orthorhombic BaS2 [No. 71] by DFT-PBEsol => volume per atom 29 Å³/atom; vs experimental value: BaS2 (C2/c): volume = 29.04 Å³/atom (diffraction)
cubic MgScCuZn [No. 216] by DFT-r2SCAN => volume per atom 17 Å³/atom
tetragonal In2GaAlS4 [No. 82] by DFT (LDA) => volume per atom 23 Å³/atom
orthorhombic HfNbW2C4 [No. 25] by PET-OMAD-S (machine-learned potential) => volume per atom 11 Å³/atom
trigonal Al2B6N5P3 [No. 156], ε_biax = -3% in the (0001) plane by DFT-PBEsol => volume per atom 9 Å³/atom
orthorhombic BaSrCdBr6 [No. 44] by PET-MAD-S 1.6 (machine-learned potential) => volume per atom 33 Å³/atom
cubic Tl2SCl6 [No. 225] by optPBE-vdW => volume per atom 27 Å³/atom
rhombohedral GaAl4As3P2 [No. 160] by DFT-PBEsol => volume per atom 22 Å³/atom
rhombohedral Nb2AlC [No. 166], ε_biax = -1.5% in the (0001) plane by DFT-HSE06 => volume per atom 14 Å³/atom
orthorhombic W2VSi6 [No. 21] by PET-OMat-S (machine-learned potential) => volume per atom 13 Å³/atom
cubic perovskite CaSnO3 [Pm-3m] by PET-MAD-S 1.6 (machine-learned potential) => volume per atom 13 Å³/atom; vs experimental value: volume = 10.97 Å³/atom (diffraction)
trigonal CaMg2P2 [No. 164], uniaxial [0001] strain of -3.6% by PET-OMat-S (machine-learned potential) => volume per atom 21 Å³/atom
tetragonal SrW2Si2C [No. 123] by DFT-r2SCAN => volume per atom 17 Å³/atom
2H-WTe2 by rVV10 => volume per atom 27 Å³/atom
Sr4BiTe2Br [I4/mmm] by optB88-vdW => volume per atom 37 Å³/atom
tetragonal HfGeSe4 [No. 88], uniaxial [100] strain of +2.4% by DFT-r2SCAN => volume per atom 23 Å³/atom
cinnabar-type CdTe, ε_biax = +1.2% in the (10-10) plane by PET-MAD-S 1.6 (machine-learned potential) => volume per atom 32 Å³/atom; vs experimental value: unstrained CdTe (F-43m): volume = 34.01 Å³/atom (diffraction)
orthorhombic Sr2SnO4 [No. 55] by vdW-DF3-opt1 => volume per atom 15 Å³/atom
Al2PSb [P3m1], +3% biaxial strain in the (0001) plane by DFT-PBEsol => volume per atom 26 Å³/atom
ZnZrBi [P4/nmm] by PET-OMAD-S (machine-learned potential) => volume per atom 22 Å³/atom
tetragonal ordered Sn0.5Si0.5O2 [No. 82], at 7.5 GPa by CHGNet 0.3.0+D3(BJ) (machine-learned potential) => volume per atom 12 Å³/atom
cubic Cs2KAsF6 [No. 225] by DFT-HSE06 => volume per atom 20 Å³/atom
orthorhombic HfSi2GeO8 [No. 65] by DFT-r2SCAN => volume per atom 9 Å³/atom
monoclinic RbK2TlBr4 [No. 10] by SevenNet-l3i5 (machine-learned potential) => volume per atom 39 Å³/atom
trigonal B3GaAs4 [No. 156] by SevenNet-0 (machine-learned potential) => volume per atom 16 Å³/atom
SrBeSbH [P3m1] by DFT-HSE06 => volume per atom 19 Å³/atom
trigonal BeCd3STe3 [No. 156] by MACE-MPA-0 (machine-learned potential) => volume per atom 31 Å³/atom
NaAlSnTeSe3 [P1], at 2 GPa by PET-OMat-S (machine-learned potential) => volume per atom 30 Å³/atom
cubic Ba3InO [No. 221] by DFT-r2SCAN => volume per atom 33 Å³/atom
tetragonal TmBi2Se4Br [No. 123] by DFT-HSE06 => volume per atom 30 Å³/atom
hexagonal WC by DFT (LDA) => volume per atom 10 Å³/atom; vs experimental value: volume = 10.38 Å³/atom (diffraction)
tetragonal Mg2SnSe4 [No. 121] by PET-OMat-S (machine-learned potential) => volume per atom 30 Å³/atom